SrCuCrAs2 (I-4m2), Ca substituting for Sr, 1 in 5 by r2SCAN → lattice constant a 4.043 Å, c-axis lattice parameter 12.40 Å, mean distance between the dopant and its 8 nearest neighbours 3.299 Å, atomic volume change ΔΩ/Ω0 -1.254 %
tetragonal copper zinc tin selenide (I4̄2m, tetragonal), substitutional Ag impurity at the Cu site, 1 in 8 by PBEsol → lattice constant a 5.695 Å, c-axis lattice parameter 11.38 Å, mean distance between the dopant and its 4 nearest neighbours 2.563 Å, atomic volume change ΔΩ/Ω0 1.593 %
orthorhombic lanthanum gallium oxide, substitutional Ba impurity at the La site, 1 in 8 by r2SCAN → lattice constant a 5.492 Å, b-axis lattice constant 7.784 Å, c-axis lattice parameter 5.562 Å, mean distance between the dopant and its 8 nearest neighbours 2.757 Å, atomic volume change ΔΩ/Ω0 0.533 %
Na2CdSnO4 (P2/m) by r2SCAN → lattice constant a 5.731 Å, b-axis lattice constant 3.220 Å, c-axis lattice parameter 5.751 Å
tetragonal Fe2 Ge1 La2 Si1 (P4mm, tetragonal) by r2SCAN → lattice constant a 4.133 Å, c-axis lattice parameter 7.160 Å
trigonal Br6 Ge1 Rb1 Sb1 (P312, trigonal) by PBEsol → lattice constant a 7.169 Å, c-axis lattice parameter 7.583 Å
trigonal C8 Si5 Ta3 (P3m1, trigonal), substitutional Nb impurity at the Ta site (site 1 of 3), 16.7% Nb by r2SCAN → lattice constant a 3.175 Å, c-axis lattice parameter 21.63 Å, mean distance between the dopant and its 4 nearest neighbours 2.077 Å, atomic volume change ΔΩ/Ω0 0.035 %
trigonal Al2 Ga4 P3 Sb3 (P3m1, trigonal), substitutional Pb impurity at the Ga site (site 2 of 4), 1 in 12 by r2SCAN → lattice constant a 4.141 Å, c-axis lattice parameter 20.30 Å, mean distance between the dopant and its 4 nearest neighbours 2.792 Å, atomic volume change ΔΩ/Ω0 2.318 %
tetragonal Mn-Zn compound MnZn (P4/mmm, tetragonal) by r2SCAN → lattice constant a 2.779 Å, c-axis lattice parameter 3.691 Å, volumetric mass density 7.006 g/cc, average nearest-neighbor distance ⟨dNN⟩ 2.696 Å, average distance from Zn to its 12 nearest neighbors 2.724 Å
hcp elemental ruthenium (P6₃/mmc, hexagonal) by r2SCAN → lattice constant a 2.709 Å, c-axis lattice parameter 4.264 Å, volumetric mass density 12.39 g/cc, average nearest-neighbor distance ⟨dNN⟩ 2.644 Å, average distance from Ru to its 12 nearest neighbors 2.676 Å [observed: a = 2.71, c = 4.28 Å (hexagonal), density = 12.4 g/cm³ (hexagonal)]
tetragonal Ge1 Si2 Sn3 (I4̄m2, tetragonal) by r2SCAN → lattice constant a 4.285 Å, c-axis lattice parameter 18.11 Å
rhombohedral scandium indium aluminum nitride (Sc₃In₂Al₃N₈) (R3m, rhombohedral), substitutional Cd impurity at the In site (site 2 of 2), 16.7% Cd by r2SCAN → lattice constant a 3.099 Å, c-axis lattice parameter 60.89 Å, mean distance between the dopant and its 6 nearest neighbours 2.337 Å, atomic volume change ΔΩ/Ω0 0.226 %
tetragonal Ti-Ni compound Ti₅Ni₃ (P4/mmm, tetragonal), substitutional Sc impurity at the Ti site (14-fold site), 1 in 20 by r2SCAN → lattice constant a 2.997 Å, c-axis lattice parameter 12.82 Å, mean distance between the dopant and its 14 nearest neighbours 2.944 Å, atomic volume change ΔΩ/Ω0 1.125 %
BaSi2 (P4332) by HSE06 → lattice constant a 6.711 Å, volumetric mass density 4.252 g/cc, average nearest-neighbor distance ⟨dNN⟩ 2.754 Å, average distance from Si to its 3 nearest neighbors 2.442 Å [observed: a = 6.715 Å (cubic SrSi2 type, metastable phase); BaSi2 (orthorhombic BaSi2 type, Pnma): density = 3.54 g/cm³]
Lu2Si2O7 (C2/m), Be substituting for Si, 1 in 6 by HSE06 → lattice constant a 6.760 Å, b-axis lattice constant 8.794 Å, c-axis lattice parameter 4.763 Å, mean distance between the dopant and its 4 nearest neighbours 1.605 Å, atomic volume change ΔΩ/Ω0 -0.263 %
triclinic Ga3 In4 P3 Sb4 (P1, triclinic), substitutional Pb impurity at the In site (site 2 of 4), 1 in 8 by r2SCAN → lattice constant a 4.328 Å, b-axis lattice constant 9.661 Å, c-axis lattice parameter 10.63 Å, mean distance between the dopant and its 4 nearest neighbours 2.903 Å, atomic volume change ΔΩ/Ω0 1.516 %
Bi2 Ge2 Se5, substitutional Br impurity at the Se site (next to 3 Bi) in a sheet, 20% Br by r2SCAN → lattice constant a 4.203 Å, vertical height h between the lowest and highest atoms 13.28 Å, mean distance between the dopant and its 3 nearest neighbours 3.050 Å, ΔA_atom/A_atom 6.361 %
tetragonal Ca-Au-Bi compound Ca₄AuBi₃ (P4/mmm, tetragonal), substitutional Hg impurity at the Au site, 1 in 4 by r2SCAN → lattice constant a 5.313 Å, c-axis lattice parameter 8.293 Å, mean distance between the dopant and its 8 nearest neighbours 3.384 Å, atomic volume change ΔΩ/Ω0 0.714 %
SrB2S4 (R-3) by PBEsol → lattice constant a 8.598 Å, c-axis lattice parameter 21.45 Å [observed: a = 8.605, c = 21.542 Å (diffraction)]
orthorhombic Co-Ni-Cu-Al compound CoNi₂Cu₃Al₆ (Cmmm, orthorhombic), substitutional Au impurity at the Ni site, 1 in 4 by PBEsol → lattice constant a 5.912 Å, b-axis lattice constant 17.43 Å, c-axis lattice parameter 2.923 Å, mean distance between the dopant and its 8 nearest neighbours 2.620 Å, atomic volume change ΔΩ/Ω0 2.978 %
hexagonal lanthanum tin oxide (La₅Sn₃O) (P6₃/mcm, hexagonal) by PBEsol → lattice constant a 9.363 Å, c-axis lattice parameter 6.613 Å
orthorhombic Ba-Ir-In compound BaIrIn₄ (Pmma, orthorhombic) by r2SCAN → lattice constant a 8.678 Å, b-axis lattice constant 4.432 Å, c-axis lattice parameter 7.994 Å, volumetric mass density 8.521 g/cc, average nearest-neighbor distance ⟨dNN⟩ 2.875 Å, average distance from In to its 2 nearest neighbors 2.813 Å [observed: a = 8.642, b = 4.396, c = 7.906 Å (273 K, diffraction, on the paper's own axes)]
orthorhombic Al3 Rh1 Sc2 Si2 Y1 (Amm2, orthorhombic) by r2SCAN → lattice constant a 4.126 Å, b-axis lattice constant 11.66 Å, c-axis lattice parameter 6.637 Å
Ti3Mo2Pt (Cmmm) by r2SCAN → lattice constant a 4.439 Å, b-axis lattice constant 13.34 Å, c-axis lattice parameter 6.287 Å, volumetric mass density 9.467 g/cc, average nearest-neighbor distance ⟨dNN⟩ 2.704 Å, minimum distance between any two atoms 2.688 Å
orthorhombic C7 Si6 Ti1 (Imm2, orthorhombic), substitutional Ge impurity at the C site (site 4 of 4), 2.86% Ge by HSE06 → lattice constant a 3.112 Å, b-axis lattice constant 22.25 Å, c-axis lattice parameter 4.382 Å, mean distance between the dopant and its 4 nearest neighbours 2.318 Å, atomic volume change ΔΩ/Ω0 1.715 %
triclinic Cl1 Hg2 O1 (P1̄, triclinic), substitutional In impurity at the Hg site (2-fold site), 1 in 16 by r2SCAN → lattice constant a 6.048 Å, b-axis lattice constant 6.785 Å, c-axis lattice parameter 9.609 Å, mean distance between the dopant and its 2 nearest neighbours 2.044 Å, atomic volume change ΔΩ/Ω0 1.109 %
hexagonal magnesium carbodiimide (P6₃/mmc, hexagonal), substitutional In impurity at the Mg site, 1 in 18 by r2SCAN → lattice constant a 3.284 Å, c-axis lattice parameter 9.448 Å, mean distance between the dopant and its 6 nearest neighbours 2.347 Å, atomic volume change ΔΩ/Ω0 1.580 %
tetragonal manganese mononitride (I4/mmm, tetragonal) by PBEsol → lattice constant a 2.903 Å, c-axis lattice parameter 4.040 Å [observed: a = 2.994, c = 4.175 Å (synchrotron powder X-ray diffraction)]
tetragonal barium chromate(VI) (I4₁/a, tetragonal), substitutional W impurity at the Cr site, 1 in 10 by HSE06 → lattice constant a 5.378 Å, c-axis lattice parameter 13.18 Å, mean distance between the dopant and its 4 nearest neighbours 1.771 Å, atomic volume change ΔΩ/Ω0 0.999 %
ZnSiO3 (R3m) by HSE06 → lattice constant a 3.130 Å, c-axis lattice parameter 16.62 Å
rhombohedral lanthanum tungsten carbide (LaW₁₇C₁₈) (R3m, rhombohedral) by r2SCAN → lattice constant a 8.849 Å, c-axis lattice parameter 17.14 Å
orthorhombic magnesium silicide (Mg₅Si₃) (Fmmm, orthorhombic), substitutional Ge impurity at the Si site (5-fold site), 1 in 12 by r2SCAN → lattice constant a 9.532 Å, b-axis lattice constant 9.561 Å, c-axis lattice parameter 13.60 Å, d_avg (doped site to nearest atom) 2.409 Å, atomic volume change ΔΩ/Ω0 0.247 %